First-principles data

| formula | space group | case | theory | remark | result | observed |
|---|---|---|---|---|---|---|
| TaRh2Zn intermetallic | Pmmm, no. 47 | - | optB86b-vdW | - | mean density of states in a window of roughly ±0.2 eV centred on E_F 0.512 states/eV per atom; mean carrier speed at the Fermi energy 4.909 10⁵ m/s | - |
| Cd2Zn4SeS5 | P1, no. 1 | +1% uniaxial strain parallel to [001] | Stillinger-Weber (force field) | - | strain energy per atom 0.594 meV atom⁻¹; uniaxial stress (+ tensile, − compressive) 0.874 GPa | - |
| nickel palladium silver oxide NiPdAg2O4 | P2/m, no. 10 | (001) biaxial strain, ε = +1% | r²SCAN | - | calculated direct band gap 0.623 eV | - |
| CdGe3I8 | R-3m, no. 166 | - | LDA | - | elastic stiffness c33 25.64 GPa; elastic stiffness c44 6.18 GPa; largest normal-mode wavenumber at the simulation cell's Brillouin-zone center 181.3 1/cm; ν_VRH 0.281 | - |
| LiGaSSe | I2_12_12_1, no. 24 | - | GGA-PBEsol | - | speed of sound (shear waves, polycrystal) 2.308 km s⁻¹; θ_D from the mean sound velocity 277.1 K | - |
| GeO2 | P2_1/c, no. 14 | at the lattice parameters of TiO2 | r²SCAN | without LO-TO splitting | highest phonon wavenumber at q = 0 (without LO–TO splitting) 849 1/cm | unstrained GeO2 (rutile-type, P42/mnm): highest zone-centre phonon = 873 cm⁻¹ (300 K, micro-Raman spectroscopy) |
| ScInAl2N4 | C2/m | - | LAK | doubtful: it includes the strain energy of another functional's geometry | formation energy from the elements -1.06 eV atom⁻¹ | - |
| FeO | Cmc21 | on the lattice of CoO | r²SCAN | - | mean density of states in a window of roughly ±0.4 eV centred on E_F 0.532 states/eV per atom; largest normal-mode wavenumber at the simulation cell's Brillouin-zone center 427.3 1/cm; largest single-site spin moment (m_max) 3.479 μ_B | FeO (Fm-3m): ordered moment = 4.03 μB (for Fe, for the composition Fe₀.₉₉O, at 8 K, by neutron diffraction, on a powder) |
| RuCuGaAl intermetallic | F-43m, no. 216 | - | optB88-vdW | - | cell volume per atom 13.6 Å³/atom | - |
| Pd8Au2AlIn | P-1 | - | GGA-PBEsol | - | polycrystalline longitudinal sound velocity 4.426 km s⁻¹; speed of sound (shear waves, polycrystal) 1.933 km s⁻¹; θ_D from the mean sound velocity 262.2 K | - |
| lead selenide PbSe2 | I4/mcm, no. 140 | P = 1.5 GPa | LDA | - | cell volume per atom 24.9 Å³/atom | - |
| In7As5Sb2 | I-4m2, no. 119 | - | GGA-PBEsol | - | calculated E_g 0.00 eV | - |
| zinc vanadium nitride ZnVN2 | R-3m, no. 166 | at the lattice parameters of MgVN2 | BLYP | - | mean density of states in a window of roughly ±0.2 eV centred on E_F 0.724 states/eV per atom; mean carrier speed at the Fermi energy 2.413 10⁵ m/s | - |
| B7P2N3Sb2 | R3m, no. 160 | - | GFN1-xTB (tight binding) | - | mean density of states in a window of roughly ±0.4 eV centred on E_F 0.111 states/eV per atom | - |
| SnSi4Ge2C | Pm, no. 6 | - | r²SCAN | - | average nearest-neighbor distance for silicon atoms 2.119 angstrom; average nearest-neighbor distance for germanium atoms 2.278 angstrom | - |
| L12 Au3Cu | - | strained +2.4% in shear between [110] and [001] | HSE06 | - | calculated E_g 0.00 eV | unstrained Au3Cu (ordered L1_2, Pm-3m): band gap = 0 eV (metallic, no gap) |
| Rb2TeO3 | P321, no. 150 | (0001) biaxial strain, ε = -1.5% | HSE06 | - | lattice parameter a 6.467 angstrom; c 7.670 angstrom; density 4.143 g/cm3; ⟨d_NN⟩ 2.202 angstrom; min. Rb–1NN distance 2.834 angstrom; first-shell Rb bond distance (max.) 3.245 angstrom | - |
| SrLaAg2Sb2 | P-3m1 | - | HSE06 | - | min. optical phonon freq. at Γ (imag. as negative) 59.55 1/cm | - |
| ZrPtSn | F-43m | +3% uniaxial strain along [001] | GGA-PBEsol | - | min. optical phonon freq. at Γ (imag. as negative) 160.0 1/cm | - |
| zirconium nitride ZrN | P-62m, no. 189 | - | HSE06 | doubtful: it includes the strain energy of another functional's geometry | formation energy from the elements -1.51 eV atom⁻¹ | ZrN (Fm-3m): formation enthalpy = -87 kcal/mol (298 K) |
| RhAl3 | Cmcm | - | r²SCAN | - | mean density of states in a window of roughly ±0.2 eV centred on E_F 0.347 states/eV per atom; Hill-averaged shear modulus G_H 67.38 GPa; Hill-averaged Young's modulus 175.0 GPa; ν_VRH 0.299; polycrystalline longitudinal sound velocity 6.658 km s⁻¹; speed of sound (shear waves, polycrystal) 3.567 km s⁻¹ | - |
| lanthanum scandium fluoride LaScF6 | Fm-3m, no. 225 | - | GGA-PBEsol | - | formation energy from the elements -4.02 eV atom⁻¹ | - |
| Zr2AuC | P63/mmc | - | r²SCAN | - | phonon-induced electrical resistivity parallel to the basal plane at 300 K 53.34 μΩ cm; phonon-limited resistivity along the c axis at 300 K 78.39 μΩ cm; electron-phonon mass enhancement parameter λ 0.824; mean free path l_e of conduction electrons at 300 K 2.287 nm | - |
| GaAlAsSb | Pmc2_1, no. 26 | (100) biaxial strain, ε = +1% | r²SCAN | - | strain energy per atom 2.215 meV atom⁻¹; average in-plane stress (σ_xx + σ_yy)/2 (tensile > 0) 1.359 GPa | - |
| dolomite-type BaB2SnO6 | - | (0001) biaxial strain, ε = -1.5% | r²SCAN | - | static relative permittivity 9.8 | unstrained BaB2SnO6 (R-3): static permittivity = 8.5 (ceramic, commercial LTCC product) |
| FeNiCu2 | P4mm | - | EAM (force field) | - | cell volume per atom 11.6 Å³/atom | - |
| francium palladium platinum oxide Fr2PdPtO4 | Amm2, no. 38 | - | GGA-PBEsol | - | mean density of states in a window of roughly ±0.4 eV centred on E_F 0.733 states/eV per atom; largest normal-mode wavenumber at the simulation cell's Brillouin-zone center 616.6 1/cm; ΔH_mix relative to FrPtO2 (Cmcm) and FrPdO2 (Cmcm) -3.017 meV atom⁻¹ | - |
| copper chromium selenide CuCrSe2 | R3m, no. 160 | P = 5 GPa | v2-sregTM | - | largest single-site spin moment (m_max) 2.938 μ_B | - |
| NiAs-type ScTe | - | +3% uniaxial strain parallel to [11-20] | r²SCAN | - | density 5.514 g/cm3; ⟨d_NN⟩ 2.951 angstrom; min. Te–1NN distance 2.951 angstrom; first-shell Te bond distance (max.) 2.968 angstrom | unstrained ScTe (hexagonal, P63/mmc): density = 5.65 g/cm³ (298 K) |
| strontium zirconium fluoride SrZrF6 | Fm-3m, no. 225 | - | r²SCAN | - | min. optical phonon freq. at Γ (imag. as negative) 21.16 1/cm; orientationally averaged electronic relative permittivity ε_r,∞ 1.840; n_∞ (orientational average) 1.356; birefringence n_∥ − n_⊥ relative to the optic axis 0.000 | - |
| scandium niobium silicide ScNb2Si | P4/mmm, no. 123 | - | optB88-vdW | - | mean density of states in a window of roughly ±0.2 eV centred on E_F 0.833 states/eV per atom | - |
| LaScAs | P4/nmm | - | vdW-DF3-opt2 | - | cell volume per atom 24.2 Å³/atom | - |